| formula | space group | method | bulk elastic modulus [GPa] | observed |
|---|---|---|---|---|
| Ti4Os2O | Fd-3m, no. 227 | r2SCAN | 227 | - |
| Cd3AsTe2 | Cmc2_1, no. 36 | r2SCAN+rVV10 | 44 | - |
| CsNiO2 | I-42d, no. 122 | r2SCAN+U | 69 | - |
| Li2Ge(OH)6 | P-3 | r2SCAN+rVV10 | 48 | - |
| SrH2Te2O8 | C2/c | r2SCAN | 45 | - |
| Ni2GaSi | Fm-3m, no. 225 | r2SCAN | 189 | - |
| Ba35PdO36 | Amm2, no. 38 | r2SCAN | 72 | - |
| Ni3Te | Cmcm, no. 63 | r2SCAN | 138 | - |
| Na2BaMg(PO4)2 | P-3, no. 147 | r2SCAN | 88 | - |
| La2Zr4Ti2N9 | C2/m, no. 12 | r2SCAN | 187 | - |
| Li2ScHfN3 | P21/c | r2SCAN | 158 | - |
| ordered Sn0.5Si0.5O2 | Cmcm, no. 63 | PBEsol | 107 | - |
| Sr3Pt2 | R-3, no. 148 | r2SCAN+rVV10 | 41 | - |
| FeCoAlSi | F-43m, no. 216 | r2SCAN | 215 | - |
| sodium tetratitanate | P2_1/m, no. 11 | r2SCAN+rVV10 | 90 | - |
| SrBe2P2 | I4/mmm, no. 139 | r2SCAN+rVV10 | 76 | - |
| FeAsP | P2_12_12_1, no. 19 | r2SCAN | 167 | - |
| Bi30MoSbSe40S8 | P1, no. 1 | r2SCAN+rVV10 | 29 | - |
| NiPd3GeSb3 | Pm | r2SCAN | 117 | - |
| Li2Al2W3TeO16 | P1, no. 1 | r2SCAN | 148 | - |
| YZrAs2 | P6_3/mmc, no. 194 | r2SCAN | 99 | - |
| Be15In2Ge15N32 | P1, no. 1 | PBEsol | 193 | - |
| praseodymium cuprate | Cmce, no. 64 | r2SCAN | 143 | Pr2CuO4 (I4/mmm): bulk modulus = 160 GPa (powder, 300 K, X-ray diffraction under pressure) |
| Cs3Sc8Th3Se16 | R-3m, no. 166 | PBEsol | 51 | - |